Calculated properties

We ran SevenNet-0 (machine-learned potential) on La2YCu3O6 (C2/m, no. 12) and found that its lowest zone-center optical phonon frequency (negative if imaginary) is 65.59 cm⁻¹.

We ran r2SCAN+D4 on In2BiTe (Cmcm, no. 63) and found that its volume is 32.7 Å3/atom.

We ran r²SCAN on the (010) surface of HfTi2Se (Cmcm) (14.6 Å film) and found that its DOS near E_F (about ±0.2 eV) is 0.898 states/eV per atom.

When substitutional P on the As site in In3AlN3As (Pm, no. 6) (1 in 4) is calculated with HSE06 (remark: doubtful: the cells may differ in a second way, such as a distortion that only some of them made, so their differences needn't come from the stated change), the DOS near E_F (about ±0.4 eV) is 0.038 states/eV per atom.

When Ti3NSe (Cmcm, no. 63) is calculated with SevenNet-0 (machine-learned potential), the volume is 13.8 Å3/atom.

When the (001) surface of Ti2Ta2C3 (C2/m) (5.2 Å film) is calculated with r2SCAN+SOC, the workfunction is 3.33 eV.

When the (10-10) surface of MgCd2Zn3S6 (P31m) (5.9 Å film) is calculated with LAK, the valence band maximum below the vacuum level is 6.51 eV.

We ran WC on a (100)-oriented Cu2ZnO3 surface (Pmmn, no. 59) (3.9 Å film) (remark: doubtful: it includes the strain energy of another functional's geometry) and found that its surface formation energy is 1.20 J/m^2.

We ran r²SCAN on Pd6AlIn (Fm-3m) and found that its Poisson's ratio ν_H in the Hill approximation is 0.376, its aggregate compressional wave velocity V_P is 4.684 km/s, its v_t (polycrystal) is 2.090 km/s and its Debye temperature derived from elastic moduli is 282.9 K.

We ran BLYP on Ru substituting for Cu in CuBC4N4 (P-43m) (1 in 4) (remark: doubtful: it includes the strain energy of another functional's geometry) and found that its substitution energy is 2.46 eV.

We ran GGA-PBEsol on pyrochlore Eu2Sn2O7 and found that its cell parameter a is 10.49 angstrom. In the lab, Eu2Sn2O7 (Fd-3m) shows a = 10.474 Å (pyrochlore).

When a (001)-oriented CaAs2 surface (Pnma, no. 62) (20.7 Å film) is calculated with HISS, the computed E_gap is 0.00 eV.

When the (110) surface of NbRu3Ge2 (P4/mmm) (10.6 Å film) is calculated with rev-vdW-DF2, the DOS near E_F (about ±0.2 eV) is 0.470 states/eV per atom.

When a (100)-oriented YAuO surface (P4/nmm, no. 129) (9.5 Å film) is calculated with GGA-PBEsol, the valence band maximum below the vacuum level is 3.72 eV.

We ran PET-OMat-S (machine-learned potential) on a neutral Cd self-interstitial in Cd8S7Se (R3m, no. 160) (48-atom cell, from the pure elements) and found that its formation energy is 2.07 eV.

When a (001)-oriented Pd2Al surface (Pnma, no. 62) (3.9 Å film) is calculated with r2SCAN+rVV10, the workfunction is 4.55 eV.

We ran GGA-PBEsol on substitutional Ta on the Ba site in trigonal BaSi2 (1 in 9) and found that its DOS near E_F (about ±0.4 eV) is 0.437 states/eV per atom.

We ran r²SCAN on Sr4BiTe2Br (I4/mmm) (remark: doubtful) and found that its CBM effective mass is 0.37 m0.

We ran HISS on Sn2Pb19S15Se6 (P1, no. 1) (close pair) and found that its computed widest band gap in the vicinity of the Fermi level is 0.656 eV and its computed energy gap between occupied and unoccupied states is 0.656 eV.

We ran LDA on a neutral Pt vacancy defect (site 2 of 3) in Pt5PdSe12 (C2/m, no. 12) (36-atom cell, from the pure elements) (remark: doubtful: it includes the strain energy of another functional's geometry) and found that its formation energy is 2.88 eV.

When Ca2Au4SO7 (C2, no. 5) (far pair) is calculated with HSE06, the computed widest band gap in the vicinity of the Fermi level is 2.858 eV, the computed energy gap between occupied and unoccupied states is 2.858 eV and the pair interaction energy (negative = attractive) is 0.026 eV.

When Re substituting for Nb in GdNbO4 (C2/c) (12.5% Re) is calculated with HSE06 (remark: doubtful), the computed widest band gap in the vicinity of the Fermi level is 2.466 eV. Experimentally, GdNbO4 (C2/c) has an optical gap of 4.93 eV (from a fit that allows for excitons, at an unstated temperature, by diffuse reflectance, on a powder).

We ran HSE06+D3(BJ) on HfZr2S2Te3Se (Cm, no. 8) and found that its volume is 25.7 Å3/atom.

When substitutional Ag on the In site in YCo2In (Pmma, no. 51) (1 in 8) is calculated with HSE06 (remark: doubtful: it includes the strain energy of another functional's geometry), the substitution energy is 0.23 eV.

When a neutral Pd vacancy defect (10-fold site) in Pd7BiAs2 (Fmmm, no. 69) (30-atom cell) is calculated with rev-vdW-DF2, the DOS near E_F (about ±0.4 eV) is 0.483 states/eV per atom.

When a neutral Sc-on-Rh antisite in Sc3Rh2PdGa3 (P31m) (27-atom cell) is calculated with HSE06, the DOS near E_F (about ±0.4 eV) is 0.480 states/eV per atom.

We ran GGA-PBEsol on a (10-10) film of CaHgSn (about 8 Å thick, with Cd for the outermost Hg) and found that its DOS near E_F (about ±0.2 eV) is 0.642 states/eV per atom.

We ran r2SCAN+rVV10 on the (001) surface of Ta2NiSi2 (C2/m) (8.0 Å film) and found that its DOS near E_F (about ±0.2 eV) is 0.484 states/eV per atom.

When PtCu2Al (C2/m, no. 12) is calculated with GGA-PBEsol, the lowest zone-center optical phonon frequency (negative if imaginary) is 65.74 cm⁻¹.

We ran r²SCAN on neutral P on the Mo site in VMoP2 (P-3m1, no. 164) (36-atom cell) and found that its DOS near E_F (about ±0.4 eV) is 0.480 states/eV per atom.

When a neutral O vacancy defect (site 2 of 3) in Sr2CoReO6 (P21/c, no. 14) (40-atom cell) is calculated with r²SCAN (remark: not the ground state; doubtful), the computed energy gap between occupied and unoccupied states is 0.000 eV.

When NiCu3 (R-3m, no. 166) is calculated with HSE06, the computed E_gap is 0.00 eV. In the lab, Cu0.75Ni0.25 (alloy, Fm-3m) shows a band gap of 0 eV (metallic, no gap).